First-principles data

## MgSn2O3, 2D sheet
PBE+D3(BJ) results
ionization potential: 4.91 eV

## Ge5Si7 (No. 156)
MACE-MPA-0 (machine-learned potential) results
bulk modulus: 81 GPa

## PbFCl-type SrFBr
GLLB-SC results
calculated smallest direct gap: 8.689 eV

## Ba2TiTaO6 (No. 123), -3% biaxial strain parallel to (001), zero out-of-plane strain
PBE results
calculated band gap: 0.00 eV

## MnRhIn2 (Fm-3m), at 3 GPa
LDA results
net magnetic moment: 0.88 μB per atom

## BaCaSi4 (C2221)
vdW-DF2 results
density of states within about 0.4 eV of the Fermi level: 0.199 states/eV per atom

## LiICl2 (No. 166), under an applied pressure of 4.5 GPa
HSE06@PBE results
calculated band gap: 2.01 eV

## Al2CS (No. 156)
PBEsol results
elastic constant C13: 32.69 GPa
elastic constant C33: 170.8 GPa
elastic constant C44: 39.00 GPa
Poisson's ratio (Hill average): 0.246
longitudinal speed of sound in a polycrystal: 8.146 km/s
transverse speed of sound in a polycrystal: 4.729 km/s

## ZrTaWSi6 (No. 3), +1.5% uniaxial deformation along [010], cell otherwise fixed
PBE results
density of states within about 0.2 eV of the Fermi level: 0.310 states/eV per atom

## CsCl-type YZn
PBE results
volume: 22.9 Å³ per atom
measured: volume 22.56 Å³/atom (diffraction)

## HgV3O7 (No. 148)
r2SCAN results
net magnetic moment: 0.00 μB per atom

## ZrS2, sheet, +1% uniaxial strain along a shortest lattice vector
r2SCAN results
electron affinity: 5.21 eV

## ordered Si2.5Ge0.5N4 (No. 9)
GFN1-xTB (tight binding) results
volume: 11.6 Å³ per atom

## ordered WS0.5Se1.5 (No. 164)
HSE06@PBE results
calculated band gap: 1.07 eV

## Nb2VN3 (No. 187), under an applied pressure of 4 GPa
LDA results
lattice constant a: 2.847 Å
lattice constant c: 8.266 Å
density: 7.979 g/cm³
mean distance to the nearest neighbour: 2.128 Å
shortest distance from V to its first shell of neighbours: 2.077 Å
longest distance from V to its first shell of neighbours: 2.077 Å

## rhombohedral germanium selenide (No. 160), -1% (0001) biaxial strain
WC results
calculated band gap: 0.23 eV
measured: unstrained GeSe (Pnma): band gap 1.2 eV (optical)

## TiNb3Li4 (No. 229), -2% (111) biaxial strain
LDA results
density of states within about 0.2 eV of the Fermi level: 0.523 states/eV per atom
energy relative to the unstrained cell: 7.022 meV/atom
mean in-plane stress, positive in tension: -3.678 GPa

## Ag5Cu2In5 (No. 156)
rev-vdW-DF2 results
volume: 19.5 Å³ per atom

## rock-salt barium telluride, -3% strain applied along the [111] axis
PBE+D3(BJ) results
calculated band gap: 1.42 eV

## ordered Sb2Se1.5Te1.5, 2D sheet
PBEsol results
hole mass (harmonic mean over directions): 0.439 m_e

## BiSbSTe2 (R3m)
PBE+D3(BJ) results
formation energy: -0.27 eV per atom

## ordered WSn0.5Ge0.5O4 (No. 35)
LDA results
remark: doubtful: the gap is so narrow that the bands may be crossed or inverted
calculated smallest direct gap: 0.650 eV

## DyMnB4 (No. 55)
PBE results
remark: 4f levels left out
calculated gap between filled and empty bands at the mesh's k-points, which can be wider than the band gap (0 if under 0.1 eV): 0.00 eV

## wurtzite MgO (P63mc), +1% biaxial strain in the (11-20) plane
PBEsol results
strain normal to the (11-20) plane: -1.016 %

## Na11Li3Co2O9 (P3)
PBE+U results
largest spin moment on one atom: 2.640 μB

## ZnGeSi2P4 (No. 82)
RPBE results
density of states within about 0.2 eV of the Fermi level: 0.235 states/eV per atom

## CdHgZnS3 (P3m1)
PBE results
volume: 24.3 Å³ per atom

## Ga5Al2N7 (No. 166)
RPBE results
calculated smallest direct gap: 1.475 eV

## B2 potassium iodide
GW (G0W0@PBE) results
calculated band gap: 5.23 eV
measured: KI (rocksalt, Fm-3m): band gap 6.0 eV

## TiVGe2Si2 (F222), +1.6% uniaxial strain along [100], other dimensions held
PBE results
calculated band gap: 0.00 eV

## indium phosphide
LDA results
calculated band gap: 0.41 eV
measured: band gap 1.29 eV (zinc-blende)

## ordered PbZr0.5Ti0.5O3 (No. 38)
SevenNet-l3i5 (machine-learned potential) results
lowest optical phonon at the zone centre (negative if imaginary): 21.43 cm⁻¹